Computed values

[EAM (force field)] AgCo2Al6 (P4/mmm), at 4 GPa (remark: doubtful: it relaxed to a cell whose proportions differ from the given one's by over 8%): volume = 17.3 Å³ per atom
[MACE-MPA-0 (machine-learned potential)] Pb2ZrSnO6 (Fm-3m): volume = 14.4 Å³ per atom
[DFT (PBEsol)] ErPt5 (P6/mmm), -1.6% uniaxial strain along [11-20]: volume = 17.6 Å³ per atom
[DFT (PBEsol)] In3AlN4 (Cm), +0.75% biaxial strain in the (001) plane: volume = 14.3 Å³ per atom
[DFT (PBEsol)] Pb2TiRuO6 (I4/m), -0.8% uniaxial strain along [001]: volume = 12.0 Å³ per atom
[DFT (PBEsol)] beta-Ge3N4 (P63/m): volume = 12.6 Å³ per atom
[DFT (PBEsol)] orthorhombic perovskite KNbO3, -1% biaxial strain in the (100) plane: volume = 12.6 Å³ per atom; vs observed: unstrained KNbO3 (Amm2): volume 12.94 Å³/atom (diffraction)
[DFT (PBEsol)] wurtzite LiF (P63mc), -2% biaxial strain in the (11-20) plane: volume = 9.8 Å³ per atom; vs observed: unstrained LiF (Fm-3m): volume 8.17 Å³/atom (diffraction)
[PET-OMAD-S (machine-learned potential)] Ca2ZnP2 (I4/mmm): volume = 25.0 Å³ per atom
[DFT-LDA] HfTiTaN3 (P3m1): volume = 10.2 Å³ per atom
[PET-OMAD-S (machine-learned potential)] Na4Au2CTe (Amm2): volume = 23.5 Å³ per atom
[PBE+D3(BJ)] TiSnS4 (P3m1): volume = 20.6 Å³ per atom
[PET-OMAD-S (machine-learned potential)] MoCoNiSi3 (R3m), +0.8% biaxial strain in the (0001) plane: volume = 13.4 Å³ per atom
[DFT (PBE)] BaAg4PSb (R3m): volume = 23.6 Å³ per atom
[MACE-MPA-0 (machine-learned potential)] Sn7S2Se5 (R-3m): volume = 26.9 Å³ per atom
[PET-OMat-S (machine-learned potential)] La2Si2O7 (P21/m), +0.5% biaxial strain in the (001) plane: volume = 15.2 Å³ per atom; vs observed: unstrained La2Si2O7 (P-1): volume 13.17 Å³/atom (diffraction)